Rh2Cu7 in P-31m was studied in PBEsol+SOC, where its average DOS within approximately ±0.2 eV of the Fermi level equals 0.510 states/eV per atom.

Within HSE06+BSE, MgCN2 (magnesium carbodiimide) in R-3m (biaxial ε_∥ = -0.5%, (11-20) plane) is found to have an E_b^exc of the direct-exciton ground state of 1.345 eV and a real part of the complex refractive index at 589 nm with excitonic effects of 1.940.

HfVS4 in C2/m (using the HfSnS4 cell parameters) was studied in r2SCAN+D3(BJ), where its average DOS within approximately ±0.2 eV of the Fermi level equals 0.449 states/eV per atom, its spin polarization near the Fermi level equals 85.10 % and its maximum atom-resolved spin moment equals 1.328 μB.

BaSrMnZn2As2O2 in I4mm ((001) plane strained biaxially by +1%, remaining dimensions unchanged) was studied in DFT-r2SCAN, where its net magnetization equals 0.54 μ_B/atom.

Within PET-OMAD-S (machine-learned potential), Zr2InN in R3m is found to have an elastic tensor component C44 of 68.45 GPa, a Poisson's ratio (Voigt–Reuss–Hill average) of 0.265, a longitudinal wave speed c_L in a polycrystal of 5.425 km/s, a transverse elastic wave velocity in the polycrystal of 3.067 km/s and a Debye temperature derived from elastic moduli of 394.5 K.

Xe (xenon) in Fm-3m (external pressure of 2 GPa) was studied in HSE06+BSE, where its E_b^exc of the direct-exciton ground state equals 0.771 eV, its energy of the first bright exciton equals 6.761 eV and its real part of the complex refractive index at 589 nm with excitonic effects equals 1.801. Experiment gives Xe (fcc, Fm-3m) at ambient pressure an exciton binding energy of 1.02 eV (Wannier series Rydberg from n>1 states; n=1 exciton deviates, exciton series spectra). Experiment gives Xe (solid, Fm-3m) at ambient pressure a refractive index of 1.485 (at 589 nm, 80 K).

Within DFT-PBEsol, BaAu2VSe4 in I222 (alternating spin-up and spin-down (110) planes) is found to have a mean atomic volume of 25.9 Å3/atom.

Sc2GeTe4 in Fd-3m was studied in mBJ, where its theoretical direct gap E_g,dir equals 0.800 eV.

Within DFT-HSE06, CaPdP in P6_3/mmc (using the SrPdP cell parameters) is found to have an average DOS within approximately ±0.2 eV of the Fermi level of 0.335 states/eV per atom.

CaFeTeO6 in P312 (parallel spin alignment) was studied in DFT-r2SCAN (remark: doubtful: the cell isn't fully relaxed), where its mean atomic volume equals 12.3 Å3/atom.

Within mBJ, Hg8S6TeSe in Pm is found to have an average electron effective mass of 0.06 m_e.

Within PBEsol+SOC, Sr2Au6In in Fm-3m (remark: doubtful) is found to have an average DOS within approximately ±0.2 eV of the Fermi level of 0.271 states/eV per atom.

Li14P2N6O3 in P-3 (biaxial ε_∥ = -2.4%, (0001) plane) was studied in WC, where its theoretical band gap equals 3.89 eV.

Within HISS, Fe3Al (triiron aluminide) in Fm-3m (remark: doubtful: the cells may be in different spin or electronic states, so their differences needn't come from the stated change) is found to have a net magnetization of 2.19 μ_B/atom. When Fe3Al (Fm-3m) is measured, the saturation moment per atom is 1.3 μB.

Within DFT-HSE06, Cs2PoI6 in Fm-3m is found to have a theoretical direct gap E_g,dir of 2.577 eV.

Co4AgNi in P-6m2 was studied in MACE-MPA-0 (machine-learned potential), where its lowest q = 0 optical phonon frequency ν_opt (minus sign if imaginary) equals 45.87 cm^-1.

Within DFT-PBEsol, Zr2Ir2Al3Ga in Cm is found to have a theoretical band gap of 0.00 eV.

Within MACE-MPA-0 (machine-learned potential), Cr5Ir in P4/mmm (biaxial ε_∥ = -1.5%, (001) plane) is found to have an E(ε) − E(0) of 4.260 meV per atom and an average in-plane stress (tensile positive) of -3.590 GPa.

Al4P3As in R3m was studied in DFT-r2SCAN, where its theoretical direct gap E_g,dir equals 2.628 eV.

Heusler NbCo2Al in Fm-3m (at 8 GPa) was studied in DFT (LDA), where its average DOS within approximately ±0.2 eV of the Fermi level equals 0.772 states/eV per atom, its Fermi-surface average of v_F equals 2.283 10⁵ m/s, its spin polarization near the Fermi level equals 2.66 % and its maximum atom-resolved spin moment equals 0.765 μB. As measured, NbCo2Al (Fm-3m) at ambient pressure has an ordered moment of 0.67 μB (for Co).

In6GaAs7 in R3 was studied in MACE-MPA-0 (machine-learned potential), where its incompressibility equals 53 GPa.

Within PBEsol+D3(BJ), Au4In3Sn3Sb2 in R3m is found to have an average DOS within approximately ±0.4 eV of the Fermi level of 0.437 states/eV per atom.

Within AM05, CoPb in C2/m (on the lattice of CoSn) is found to have an average DOS within approximately ±0.2 eV of the Fermi level of 0.777 states/eV per atom.

Within RS-DDH, ZnO2 (zinc dioxide) in Pa-3 (uniaxially strained by -3% along [111]) is found to have a theoretical direct gap E_g,dir of 5.294 eV.